Simulation summary

## zinc selenide–AlP$_{0.875}$As$_{0.125}$ heterointerface grown on GaAs$_{0.34}$P$_{0.66}$(110)
HSE06 + SOC results
remark: this method failed a lab check: barrier for electrons
conduction-band edge of AlP0.875As0.125 above that of ZnSe: -0.261 eV

## IrLu on amorphous ZrO2
r2SCAN with HSE06 band edges results
remark: a learned potential made the glass; doubtful
p-type barrier height: 4.26 eV

## Pb$_{0.5}$Ca$_{0.5}$TiO$_{3}$–YIn$_{0.75}$Al$_{0.25}$O$_{3}$ heterointerface grown on LSAT(001)
a dielectric-dependent hybrid + SOC results
remark: this method failed a lab check: barrier for electrons
conduction-band edge of YIn0.75Al0.25O3 above that of Pb0.5Ca0.5TiO3: 1.94 eV

## lithium bromide (100) (Fm$\bar{3}$m) on a Cu$_{2}$HgGeS$_{4}$ (001) (I$\bar{4}$2m) substrate
r2SCAN+rVV10 with HSE06 band edges results
valence-band edge of LiBr above that of Cu$_{2}$HgGeS$_{4}$: -1.99 eV
conduction-band edge of LiBr above that of Cu$_{2}$HgGeS$_{4}$: 3.06 eV

## magnesium silicon arsenide (101) (I$\bar{4}$2d) deposited on zinc selenide (110) (F$\bar{4}$3m)
r2SCAN+rVV10 results
separation work: 0.715 J m⁻²
shortest interatomic distance across the interface: 2.36 Å
interface dipole (ID): -0.0357 eV

## calcium oxide (100) (Fm$\bar{3}$m) on a cadmium telluride (110) (F$\bar{4}$3m) substrate, coincidence cell 2
r2SCAN+rVV10 with HSE06 band edges results
valence-band edge of CaO above that of CdTe: -0.831 eV
conduction-band edge of CaO above that of CdTe: 3.19 eV

## 4H-SiC channel with an Y$_{0.8}$Hf$_{0.2}$O$_{0.97}$N$_{0.42}$ dielectric
r2SCAN results
remark: a learned potential made the glass
insulator density: 5.86 g/cm^3
optical permittivity of the dielectric: 4.65

## TaTi$_{3}$O [Pm$\bar{3}$m, cubic], pH: 7
a Pourbaix diagram (r2SCAN, with tabulated energies of ions and oxides) results
Pourbaix decomposition energy at pH 7 and 0 V: 2.79 eV atom⁻¹
fraction of non-O, non-H atoms dissolved or released as gas at pH 7 and 0 V: 0.00 %
volume ratio of oxygen-containing solid products to the parent phase at pH 7 and 0 V: 2.0

## rubidium sulfide (111) (Fm$\bar{3}$m) deposited on Na$_{2}$HgO$_{2}$ (001) (I4/mmm), coincidence cell 3
r2SCAN+rVV10 results
separation work: 0.276 J m⁻²
shortest interatomic distance across the interface: 2.80 Å
interface dipole (ID): -0.245 eV

## silicon ditelluride (0001) (P$\bar{3}$m1) deposited on zinc oxide (0001)A (P6$_{3}$mc)
r2SCAN+rVV10 results
shortest interatomic distance across the interface: 1.97 Å
interface dipole (ID): 0.0256 eV

## titanium aluminide/cadmium selenide (000$\bar{1}$) stack
r2SCAN results
interfacial energy: -0.0811 J m⁻²

## Be$_{2}$PtRu [Fm$\bar{3}$m, cubic]
r2SCAN results
bulk modulus B$_{0}$: 235 GPa